Computed values

According to DFT (PBE), Ta2NbC3 (P-62c) (on the lattice of Ta2NbN3) has a computed Eg of 0.00 eV. According to PBE0, RbAgSe (F-43m) has a computed Eg of 1.81 eV. According to DFT (PBEsol), TiMoRu2N2 (P4mm) has a computed Eg of 0.00 eV. At the PBE+D3(BJ) level, Sn2GeSiSe8 (Pmmm) shows a computed Eg of 0.00 eV. At the DFT (r2SCAN) level, Y2O2Te (I4/mmm) (+2% biaxial strain in the (001) plane, other dimensions held) shows a computed Eg of 1.41 eV. At the DFT (r2SCAN) level, NiGeAs (F-43m) shows a computed Eg of 0.00 eV. According to r²SCAN+rVV10, PbSiCSn (P3m1) (at 2 GPa) has a computed Eg of 0.00 eV. At the HSE06@PBE level, GeSi5N8 (I-4) (+0.8% biaxial strain in the (001) plane) shows a computed Eg of 5.10 eV. At the DFT (PBE) level, ScInN2 (P4/mmm) (+1% uniaxial strain along [001]) shows a computed Eg of 0.29 eV. According to HSE06@PBE, SnGeSi2O8 (P1) (-0.75% uniaxial strain along [001]) has a computed Eg of 5.29 eV. According to HSE03, GaAlPSb (P3m1) (on the lattice of GaAlAsSb) has a computed Eg of 0.00 eV. At the SCAN level, Ag2CuAl (P3m1) (+1.6% uniaxial strain along [11-20]) shows a computed Eg of 0.00 eV. At the PBE0@PBE level, InPS4 (I-4) (+1% biaxial strain in the (001) plane) shows a computed Eg of 4.11 eV. In experiments on unstrained InPS4 (I-4), the band gap is 3.44 eV. According to DFT (PBEsol), rutile SnO2 (at 4 GPa) has a computed Eg of 1.13 eV. As measured, SnO2 (tetragonal, P42/mnm) at ambient pressure has a band gap of 3.6 eV. According to DFT (LDA), BaSrSi4 (P2/m) (+0.75% biaxial strain in the (010) plane) has a computed Eg of 0.00 eV. At the DFT (PBE) level, YScInN3 (Imm2) (-2.4% biaxial strain in the (001) plane) shows a computed Eg of 0.97 eV. According to DFT (PBEsol), PbZnSiS4 (R3m) (-1.5% biaxial strain in the (0001) plane) has a computed Eg of 0.00 eV. According to PBEsol+D3, chalcopyrite AgAlTe2 has a computed Eg of 1.22 eV. As measured, it has a band gap of 2.27 eV (300 K, room-temperature measurement quoted from Tell et al.). According to HSEsol, GaSbSTe2 (R3m) has a computed Eg of 0.00 eV. At the revTPSS level, FeCoPtNi (Pmmm) (+0.8% biaxial strain in the (010) plane) shows a computed Eg of 0.00 eV. According to DFT (PBEsol), MgCd2HgTe4 (Cm) (+2.4% uniaxial strain along [001], other dimensions held) has a computed Eg of 0.60 eV. According to PBE+U, VNbO4 (Cmmm) (spins ferromagnetic) has a computed Eg of 0.00 eV. At the DFT (PBEsol) level, CuAu-type CuInS2 (+1% uniaxial strain along [100]) shows a computed Eg of 0.00 eV. Measurements on unstrained CuInS2 (chalcopyrite, I-42d) find a band gap of 1.54 eV (298 K). According to DFT (LDA), PbClBr (P4/nmm) has a computed Eg of 2.49 eV.